{"formula": "Ca₆Si₂SO", "sg": "C2/m, No. 12", "xc": "HISS", "m_e* [m_0]": 0.25}
{"formula": "ordered Sr₀.₈Ba₀.₂Te", "sg": "I4/mmm, No. 139", "xc": "mBEEF", "enthalpy of formation [eV atom⁻¹]": -1.98}
{"formula": "rhenium diboride", "sg": "R3̄m, No. 166", "case": "-0.8% biaxial strain in the (10-10) plane", "xc": "DFT-PBEsol", "lowest zone-center optical phonon frequency (negative if imaginary) [cm⁻¹]": 91.00}
{"formula": "Au3NbSeS2Te", "sg": "Cm", "xc": "HISS", "longitudinal sound speed in the polycrystalline material [km/s]": 2.874, "shear sound speed (polycrystalline) [km/s]": 1.637, "elastic-constant Debye temperature T_D [K]": 179.2}
{"formula": "ordered In₀.₂Ga₀.₈Sb", "sg": "I4̄m2, No. 119", "xc": "DFT-HSE06", "m_e* [m_0]": 0.03}
{"formula": "BaCdOS", "sg": "P6₃mc, No. 186", "xc": "DFT-r2SCAN", "enthalpy of formation [eV atom⁻¹]": -1.91}
{"formula": "Ga₂Al₄N₅As", "sg": "Cm, No. 8", "xc": "DFT-r2SCAN", "density of states within about 0.4 eV of the Fermi energy [states/eV per atom]": 0.031}
{"formula": "VCu₃", "sg": "Pm3̄m, No. 221", "case": "on the lattice of VIr3", "xc": "DFT-HSE06", "remark": "without LO-TO splitting", "highest Γ-point phonon frequency [cm⁻¹]": 235}
{"formula": "In₃Al₃N₅Sb", "sg": "Cm, No. 8", "xc": "DFT-HSE06", "density of states within about 0.4 eV of the Fermi energy [states/eV per atom]": 0.082}
{"formula": "Au₃InSb₂", "sg": "I4/mmm, No. 139", "case": "+1.8% shear strain between [100] and [001]", "xc": "DFT-PBEsol", "density of states within about 0.2 eV of the Fermi energy [states/eV per atom]": 0.425, "strain energy [meV per atom]": 0.078, "shear component of the stress tensor [GPa]": 0.083}
{"formula": "NaGaSe₂", "sg": "I4̄2d, No. 122", "xc": "DFT-PBEsol", "elastic constant C44 [GPa]": 16.46}
{"formula": "ScZrNi2", "sg": "Fm-3m", "xc": "TM", "density of states within about 0.2 eV of the Fermi energy [states/eV per atom]": 0.887, "average band velocity magnitude at E_F [10⁵ m/s]": 3.892}
{"formula": "silver aluminium selenide", "sg": "P3m1, No. 156", "case": "on the lattice of AgAlS2", "experimental value": "unstrained AgAlSe2 (I-42d): band gap = 2.55 eV", "xc": "HSE03", "calculated E_gap [eV]": 1.71}
{"formula": "TiPdAu", "sg": "I4mm, No. 107", "xc": "PET-OMAD-S (machine-learned potential)", "elastic constant C44 [GPa]": 76.80, "VRH Poisson's ratio": 0.368}
{"formula": "tungsten telluride", "sg": "R3m, No. 160", "xc": "r2SCAN+rVV10", "average volume per atom [Å3/atom]": 26.0}
{"formula": "Al₄NAs₂Sb", "sg": "I4̄2m, No. 121", "case": "at 0.5 GPa", "xc": "PET-OMAD-S+D3(BJ) (machine-learned potential)", "remark": "without LO-TO splitting", "highest Γ-point phonon frequency [cm⁻¹]": 614}
{"formula": "ordered Si₀.₅Ge₀.₁Sn₀.₄", "sg": "R3m, No. 160", "case": "at 1 GPa", "xc": "DFT-HSE06", "average volume per atom [Å3/atom]": 25.5}
{"formula": "MnPt₂", "sg": "Immm, No. 71", "xc": "DFT-HSE06", "remark": "not the ground state", "density of states within about 0.2 eV of the Fermi energy [states/eV per atom]": 0.480, "spin polarization ratio near the Fermi energy [%]": -10.73, "maximum site-projected spin moment [μB]": 4.380}
{"formula": "cubic double perovskite strontium aluminum tantalate", "case": "+1.2% uniaxial strain along [001]", "xc": "BEEF-vdW", "lowest zone-center optical phonon frequency (negative if imaginary) [cm⁻¹]": -31.32}
{"formula": "Mo6Mn4CoPd", "sg": "I4/mmm", "case": "on the lattice of V6Mn4CoPd", "xc": "DFT-r2SCAN", "remark": "doubtful: the cells may be in different spin or electronic states, so their differences needn't come from the stated change", "lowest zone-center optical phonon frequency (negative if imaginary) [cm⁻¹]": -101.3}
{"formula": "Sr5SSe4", "sg": "I4/mmm", "case": "at 1 GPa", "xc": "DFT-HSE06", "cell parameter a [Å]": 4.373, "unit-cell parameter c [Å]": 30.89, "crystallographic density D_x [g/cc]": 4.420, "average nearest-neighbour interatomic distance [Å]": 3.061}
{"formula": "WNiGa", "sg": "P6̄2m, No. 189", "xc": "AM05", "remark": "doubtful: it includes the strain energy of another functional's geometry", "enthalpy of formation [eV atom⁻¹]": 0.07}
{"formula": "LaScOs", "sg": "P4/nmm, No. 129", "xc": "DFT-PBEsol", "electron-phonon resistivity at 300 K [uOhm cm]": 43.8}
{"formula": "SnGeSi", "sg": "P-3m1", "case": "+3.6% shear strain between [11-20] and [1-100]", "xc": "DFT-PBEsol", "density of states within about 0.2 eV of the Fermi energy [states/eV per atom]": 0.068, "strain energy [meV per atom]": 3.919, "shear component of the stress tensor [GPa]": 1.335}
{"formula": "Li₂GaBO₄", "sg": "I4̄, No. 82", "xc": "DFT-PBEsol", "bulk modulus [GPa]": 120}
{"formula": "CsTl₂NbTe₄", "sg": "I4̄2m, No. 121", "xc": "LAK", "remark": "doubtful: it includes the strain energy of another functional's geometry", "enthalpy of formation [eV atom⁻¹]": -0.63}
{"formula": "HfTiVN3", "sg": "P3m1", "xc": "DFT-PBEsol", "enthalpy of formation [eV atom⁻¹]": -1.61}
{"formula": "Ga₃AlN₃P", "sg": "R3m, No. 160", "case": "+1% biaxial strain in the (0001) plane", "xc": "DFT-PBEsol", "strain energy [meV per atom]": 2.658, "⟨σ_∥⟩ (tension positive) [GPa]": 3.284}
{"formula": "tetragonal SrHfO3", "sg": "I4/mcm", "case": "+2% biaxial strain in the (001) plane", "experimental value": "SrHfO3 (Pnma): band gap = 6.1 eV (film, spectroscopic ellipsometry)", "xc": "WC", "calculated direct gap E_g,dir [eV]": 4.032}
{"formula": "cadmium telluride", "sg": "R3m, No. 160", "experimental value": "CdTe (F-43m): volume = 34.01 Å³/atom (diffraction)", "xc": "DFT-PBEsol", "average volume per atom [Å3/atom]": 34.2}
{"formula": "chalcopyrite zinc tin arsenide", "sg": "I4̄2d, No. 122", "experimental value": "a = 5.851, c = 11.703 Å (experimental value quoted from earlier work), density = 5.53 g/cm³ (chalcopyrite, pycnometric)", "xc": "DFT-HSE06", "cell parameter a [Å]": 5.885, "unit-cell parameter c [Å]": 11.79, "crystallographic density D_x [g/cc]": 5.433, "average nearest-neighbour interatomic distance [Å]": 2.518, "shortest bond length from Sn to its first coordination sphere [Å]": 2.618, "first-shell Sn bond distance (max.) [Å]": 2.618}
{"formula": "CaMgS₂", "sg": "P4/mmm, No. 123", "case": "+3.6% biaxial strain in the (001) plane, other dimensions held", "xc": "DFT-PBEsol", "calculated E_gap [eV]": 1.98}